Calculated properties

crystal & symmetry & method & volume per atom [A^3/atom] & lab value \\
\hline
ZrNCl & R-3m & vdW-DF-cx & 17.4 & volume 17.29 Å³/atom (diffraction) \\
ScHSe & P-6m2 & r²SCAN+rVV10 & 13.8 & - \\
ZnRb4SbCl3 & Pmn2_1 & HSE06 hybrid DFT & 36.9 & - \\
cubic Rb2S & - & r²SCAN+rVV10 & 38.1 & volume 37.31 Å³/atom (diffraction) \\